We ran SevenNet-0 (machine-learned potential) on GeSc$_2$Te$_4$ (I$\bar{4}$m2) and found that its elastic constant C44 is 13.83 GPa. When GeSSe (P3m1) is calculated with PBE+D3(BJ), the elastic constant C44 is 11.03 GPa. When fcc Cu is calculated with PBEsol, the elastic constant C44 is 91.67 GPa, the Poisson's ratio (Hill average) is 0.341, the longitudinal speed of sound in a polycrystal is 5.110 km/s, the transverse speed of sound in a polycrystal is 2.511 km/s and the elastic Debye temperature is 373.5 K. Experimentally, it has a C44 of 75.42 GPa (295 K, reviewed average of published adiabatic measurements), a Poisson's ratio of 0.343 (rolled), a longitudinal speed of sound of 4.6 km/s (commercially pure copper M2), a transverse speed of sound of 2.325 km/s (polycrystal, 295 K) and a Debye temperature of 342 K (fcc, 0 K, calorimetric). We ran GFN1-xTB (tight binding) on In$_7$PAs$_6$ (R3) and found that its elastic constant C44 is 11.96 GPa, its Poisson's ratio (Hill average) is 0.385, its Vickers hardness (empirical estimate) is 2.051 GPa, its longitudinal speed of sound in a polycrystal is 3.646 km/s, its transverse speed of sound in a polycrystal is 1.576 km/s and its elastic Debye temperature is 174.9 K. When Zr$_3$Si$_3$N$_8$ (R3) is calculated with MACE-MPA-0+D3(BJ) (machine-learned potential), the elastic constant C44 is 59.16 GPa, the Poisson's ratio (Hill average) is 0.292, the longitudinal speed of sound in a polycrystal is 7.051 km/s, the transverse speed of sound in a polycrystal is 3.823 km/s and the elastic Debye temperature is 561.6 K. When CdCl2-type CoCl$_2$ (R$\bar{3}$m) is calculated with rVV10, the elastic constant C44 is 6.29 GPa, the largest spin moment on one atom is 2.505 μB and the Poisson's ratio (Hill average) is 0.315. In experiments on it, the ordered moment is 3.1 μB (rhombohedral, for Co, neutron diffraction). We ran PET-OMat-S (machine-learned potential) on TiInN$_2$ (P4/mmm) and found that its elastic constant C44 is 79.51 GPa, its Poisson's ratio (Hill average) is 0.294, its longitudinal speed of sound in a polycrystal is 6.724 km/s, its transverse speed of sound in a polycrystal is 3.631 km/s and its elastic Debye temperature is 535.0 K. When PbZnI$_4$ (P3m1) is calculated with PET-OMat-S+D3(BJ) (machine-learned potential), the elastic constant C44 is 5.47 GPa and the Poisson's ratio (Hill average) is 0.354. When YTaC$_2$ (R$\bar{3}$m) is calculated with PET-MAD-S 1.6 (machine-learned potential), the elastic constant C44 is 163.5 GPa, the Poisson's ratio (Hill average) is 0.200, the longitudinal speed of sound in a polycrystal is 6.411 km/s, the transverse speed of sound in a polycrystal is 3.928 km/s and the elastic Debye temperature is 544.9 K. When CaLa$_2$HfZn$_4$ (R$\bar{3}$m) is calculated with MACE-MPA-0 (machine-learned potential), the elastic constant C44 is 15.05 GPa. When Cd2AsI (P3m1) is calculated with PBE+D3(BJ) (remark: doubtful), the elastic constant C44 is 2.52 GPa and the Poisson's ratio (Hill average) is 0.410. When fcc Ru is calculated with optB88-vdW, the elastic constant C44 is 241.5 GPa, the Poisson's ratio (Hill average) is 0.251, the longitudinal speed of sound in a polycrystal is 6.742 km/s, the transverse speed of sound in a polycrystal is 3.886 km/s and the elastic Debye temperature is 533.4 K. In the lab, Ru (P63/mmc) shows a longitudinal speed of sound of 6.534 km/s (298 K). In the lab, Ru (hcp, P63/mmc) shows a Poisson's ratio of 0.25 and a transverse speed of sound of 3740 m/s. In the lab, Ru (hexagonal, P63/mmc) shows a Debye temperature of 600 K. When CdIn$_4$As$_4$Se (R3m) is calculated with MACE-MPA-0 (machine-learned potential), the elastic constant C44 is 16.12 GPa, the Poisson's ratio (Hill average) is 0.333, the longitudinal speed of sound in a polycrystal is 3.763 km/s, the transverse speed of sound in a polycrystal is 1.882 km/s and the elastic Debye temperature is 202.6 K. We ran PET-OMAD-S (machine-learned potential) on Cd$_6$S$_5$Se (P$\bar{3}$m1) and found that its elastic constant C44 is 38.13 GPa. When cubic antiperovskite Ca$_3$NP is calculated with LDA, the elastic constant C44 is 51.05 GPa, the Poisson's ratio (Hill average) is 0.181, the longitudinal speed of sound in a polycrystal is 7.440 km/s, the transverse speed of sound in a polycrystal is 4.642 km/s and the elastic Debye temperature is 563.8 K. We ran PET-MAD-S 1.6 (machine-learned potential) on wurtzite CdS (P63mc) and found that its elastic constant C44 is 12.49 GPa, its Poisson's ratio (Hill average) is 0.387, its longitudinal speed of sound in a polycrystal is 4.142 km/s, its transverse speed of sound in a polycrystal is 1.777 km/s and its elastic Debye temperature is 203.5 K. Experimentally, it has a C44 of 15.04 GPa (hexagonal, single crystal, constant electric field), a Poisson's ratio of 0.38, a longitudinal speed of sound of 4.5 km/s (300 K), a transverse speed of sound of 1.76 km/s and a Debye temperature of 220 K (wurtzite). When ZrWZn$_6$ (P4/mmm) is calculated with PET-OMat-S (machine-learned potential), the elastic constant C44 is 85.12 GPa. When B$_3$AlP$_2$As$_2$ (R3m) is calculated with PET-OMat-S (machine-learned potential), the elastic constant C44 is 55.76 GPa, the Poisson's ratio (Hill average) is 0.249, the Vickers hardness (empirical estimate) is 9.759 GPa, the longitudinal speed of sound in a polycrystal is 7.099 km/s, the transverse speed of sound in a polycrystal is 4.104 km/s and the elastic Debye temperature is 554.0 K. When HgCd$_3$S$_3$Se (P3m1) is calculated with SevenNet-0 (machine-learned potential), the elastic constant C44 is 11.15 GPa, the Poisson's ratio (Hill average) is 0.374, the longitudinal speed of sound in a polycrystal is 3.487 km/s, the transverse speed of sound in a polycrystal is 1.563 km/s and the elastic Debye temperature is 174.3 K. When YIn$_2$N$_3$ (P$\bar{3}$m1) is calculated with PET-OMat-S (machine-learned potential), the elastic constant C44 is 74.38 GPa, the Poisson's ratio (Hill average) is 0.276, the longitudinal speed of sound in a polycrystal is 6.096 km/s, the transverse speed of sound in a polycrystal is 3.393 km/s and the elastic Debye temperature is 471.4 K. When ZrGe (Fm-3m) is calculated with PBEsol, the elastic constant C44 is 23.34 GPa, the Poisson's ratio (Hill average) is 0.318, the longitudinal speed of sound in a polycrystal is 5.210 km/s, the transverse speed of sound in a polycrystal is 2.694 km/s and the elastic Debye temperature is 332.0 K. When In$_4$Ga$_3$AlN$_8$ (P$\bar{4}$) is calculated with MACE-MPA-0 (machine-learned potential), the elastic constant C44 is 90.85 GPa. We ran PBE on AlNb (P4/mmm) and found that its elastic constant C44 is 103.6 GPa. We ran SCAN on Pt (Fm-3m) and found that its elastic constant C44 is 36.87 GPa, its Poisson's ratio (Hill average) is 0.439, its longitudinal speed of sound in a polycrystal is 3.970 km/s, its transverse speed of sound in a polycrystal is 1.312 km/s and its elastic Debye temperature is 181.1 K. Experimentally, it has a C44 of 76.5 GPa (single crystal, 300 K), a Poisson's ratio of 0.39 (298 K), a longitudinal speed of sound of 4.08 km/s (ultrasonic), a transverse speed of sound of 1730 m/s (293 K) and a Debye temperature of 230 K (approximate value). We ran PET-MAD-S 1.6 (machine-learned potential) on CaMgS$_2$ (P4/mmm) and found that its elastic constant C44 is 40.20 GPa, its Poisson's ratio (Hill average) is 0.221, its longitudinal speed of sound in a polycrystal is 7.059 km/s, its transverse speed of sound in a polycrystal is 4.224 km/s and its elastic Debye temperature is 507.7 K. We ran SevenNet-l3i5 (machine-learned potential) on Sr$_2$ZrNbO$_6$ (P4/mmm) and found that its elastic constant C44 is 48.07 GPa. We ran PET-OMat-S (machine-learned potential) on Ag2CuAl9 (P4/mmm) and found that its elastic constant C44 is 2.84 GPa, its Poisson's ratio (Hill average) is 0.456, its longitudinal speed of sound in a polycrystal is 4.437 km/s, its transverse speed of sound in a polycrystal is 1.259 km/s and its elastic Debye temperature is 168.6 K. When Cs$_2$FCl (R$\bar{3}$m) is calculated with SevenNet-0 (machine-learned potential), the elastic constant C44 is 8.32 GPa, the Poisson's ratio (Hill average) is 0.319, the longitudinal speed of sound in a polycrystal is 2.635 km/s, the transverse speed of sound in a polycrystal is 1.357 km/s and the elastic Debye temperature is 137.6 K. We ran PET-OMat-S (machine-learned potential) on TiVMoN3 (P3m1) and found that its elastic constant C44 is 141.7 GPa. When LiCoSc$_2$ (Fm$\bar{3}$m) is calculated with LDA, the elastic constant C44 is 21.37 GPa, the Poisson's ratio (Hill average) is 0.354, the longitudinal speed of sound in a polycrystal is 5.662 km/s, the transverse speed of sound in a polycrystal is 2.690 km/s and the elastic Debye temperature is 363.4 K. We ran PET-OMat-S (machine-learned potential) on hexagonal Ag2O (P-3m1) and found that its elastic constant C44 is 41.81 GPa, its Poisson's ratio (Hill average) is 0.369, its longitudinal speed of sound in a polycrystal is 3.862 km/s, its transverse speed of sound in a polycrystal is 1.759 km/s and its elastic Debye temperature is 241.2 K. When Ag2O (Pn-3m) is measured, the Debye temperature is 90 K. When Al$_3$GaS$_6$ (R3) is calculated with MACE-MPA-0+D3(BJ) (machine-learned potential), the elastic constant C44 is 35.87 GPa, the Poisson's ratio (Hill average) is 0.316, the longitudinal speed of sound in a polycrystal is 6.987 km/s, the transverse speed of sound in a polycrystal is 3.623 km/s and the elastic Debye temperature is 466.5 K.